Calculated properties

cubic Hg3Te2Cl2 (I213), iodine atom occupying a tellurium lattice site, 1 in 8 / r²SCAN / calculated largest E_g near the Fermi energy 2.120 eV / calculated HOMO-LUMO energy gap ΔE_HL 0.000 eV [experimental value: undoped Hg3Te2Cl2 (I213): band gap 3.0 eV]
cotunnite-type calcium hydride (Pnma) / HSE / mass per unit volume 1.961 g/cm^3 / average nearest-neighbor distance ⟨d_NN⟩ 2.290 Å / a-axis length 5.903 Å / lattice constant b 3.569 Å / cell length c 6.766 Å / mean interatomic distance between hydrogen and its 3 nearest neighbouring atoms 2.354 Å [experimental value: density 1.9 g/cm³ (distorted PbCl2 type), a = 5.97, b = 3.602, c = 6.834 Å (150 K, diffraction, on the paper's own axes)]
orthorhombic ordered Mg0.5Hg0.5SiAs2 (Ama2) / N12 / calculated electronic band gap 0.00 eV
tetragonal CrCuAl (P4/nmm) / r²SCAN / ΔE_f -0.10 eV/atom
(100) monoclinic ordered In0.6Al0.4P0.8As0.2 surface (C2), 4.5 Å film / r²SCAN / average nearest-neighbor distance ⟨d_NN⟩ 2.373 Å / slab thickness between the outermost nuclei 4.035 Å / minimum atomic pair distance r_min 2.328 Å
Ti2Pd3 (Cmcm), (110) surface, 8.9 Å film / SevenNet-0 (machine-learned potential) / surface formation energy 1.28 J m⁻²
chalcopyrite beryllium silicon nitride / r²SCAN (remark: doubtful) / harmonic average of the effective mass of holes over crystal directions 0.685 m0
(100) tetragonal MgHfZn surface (P4/nmm), 9.6 Å film / r²SCAN / surface formation energy 1.45 J m⁻²
trigonal YInSe3 (P3m1), two-dimensional structure, 1 layer / HSE06+D3(BJ) / calculated electronic band gap 1.15 eV
(110) cubic NaBa2RuO6 surface (Fm-3m), 8.7 Å film / r²SCAN / net magnetization 0.10 Bohr magnetons per atom
monoclinic La4CSe3 (P2/c), neutral lanthanum monovacancy (next to 2 C and 4 Se), 32-atom cell / GGA-PBEsol / N(E) within ~0.4 eV of E_F 0.329 states/eV per atom
orthorhombic ordered PbSnSe0.5Te0.25S1.25 (Immm) / HSE / ΔE_f -0.43 eV/atom
(100) tetragonal YPt2GaGe surface (P4/nmm), 8.3 Å film / BEEF-vdW / E_vac − E_F 4.36 eV
monoclinic MgZn5STe4Se (Pm) / HSE / ΔE_f -0.75 eV/atom
trigonal AsSeCl (P3m1), two-dimensional structure, 1 layer / r2SCAN+D3(BJ) / cleavage energy E_cl 0.31 J m⁻²
(11-20) rhombohedral MgSc2Pd4Sn surface (R-3m), 9.1 Å film / HISS / N(E) within ~0.2 eV of E_F 0.353 states/eV per atom
(010) monoclinic ordered Mg0.5Zn1.5Rh surface (P21/m), 8.1 Å film / r²SCAN / E_vac − E_F 4.29 eV
hexagonal ordered Cs0.5Rb0.5LaO2 (P-6m2), hafnium atom occupying a lanthanum lattice site, 1 in 8 / HSE / calculated largest E_g near the Fermi energy 4.184 eV / calculated HOMO-LUMO energy gap ΔE_HL 0.000 eV
hexagonal HgP2 (P63/mmc), silver atom occupying a mercury lattice site, 25% Ag / GGA-PBEsol / N(E) within ~0.4 eV of E_F 0.194 states/eV per atom
(110) cubic MgRuCoSi surface (F-43m), 6.2 Å film / HISS / N(E) within ~0.2 eV of E_F 0.310 states/eV per atom
(110) tetragonal SrPbSe2 surface (P4/mmm), 15.4 Å film / PET-MAD-S 1.6 (machine-learned potential) / surface formation energy 0.34 J m⁻²
cubic Co7Pt (Fm-3m), copper atom occupying a platinum lattice site, 1 in 4 / LDA / N(E) within ~0.4 eV of E_F 1.243 states/eV per atom / degree of spin polarisation around E_F -58.56 % / total spin magnetic moment of the cell 46.7 μB / largest on-site spin moment 1.739 μB
tetragonal Ba2CuSi2O7 (P-421m) / r²SCAN / elastic tensor component C44 39.42 GPa / largest on-site spin moment 0.700 μB / Poisson's ratio (Hill) 0.300 / longitudinal sound speed in the polycrystalline material 5.732 km/s / polycrystalline transverse sound velocity 3.062 km/s / elastic-constant Debye temperature T_D 410.4 K
orthorhombic ScPtGa (Pnma), titanium atom occupying a scandium lattice site, 1 in 8 / r²SCAN / a-axis length 6.245 Å / lattice constant b 4.336 Å / cell length c 7.521 Å / average of the 14 shortest interatomic distances from the doping site 2.955 Å / relative change in mean atomic volume -1.798 %
monoclinic ordered Cd0.2Zn0.8Te (Cm), neutral tellurium self-interstitial, 30-atom cell, from the pure elements / GGA-PBEsol / E_form 2.21 eV
tetragonal SrZnSb2 (P4/nmm), calcium atom occupying a strontium lattice site, 1 in 8 / GGA-PBEsol (remark: doubtful) / N(E) within ~0.4 eV of E_F 0.186 states/eV per atom
(100) double perovskite Sr2CuOsO6 surface, 10.7 Å film / r²SCAN / largest on-site spin moment 0.946 μB
(100) monoclinic Pd8CuIn2 surface (C2/m), 20.0 Å film / HSE / E_vac − E_F 4.28 eV
(110) tetragonal Na3BrI2 surface (I4/mmm), 12.6 Å film / HSE / average nearest-neighbor distance ⟨d_NN⟩ 3.038 Å / slab thickness between the outermost nuclei 9.885 Å / minimum atomic pair distance r_min 2.926 Å
LaCoC (P42/mmc), neutral C interstitial, 24-atom cell, from the pure elements / GGA-PBEsol / E_form 0.26 eV
monoclinic ordered Pb2BiI0.5Br0.5 (P2/m) / r²SCAN / mass per unit volume 8.286 g/cm^3 / average nearest-neighbor distance ⟨d_NN⟩ 3.248 Å / mean interatomic distance between iodine and its 6 nearest neighbouring atoms 3.459 Å / mean interatomic distance between bromine and its 6 nearest neighbouring atoms 3.422 Å
orthorhombic YCo2AlC (Cmcm) / GGA-PBEsol (remark: without LO-TO splitting) / highest phonon wavenumber at q = 0 (without LO–TO splitting) 924 cm⁻¹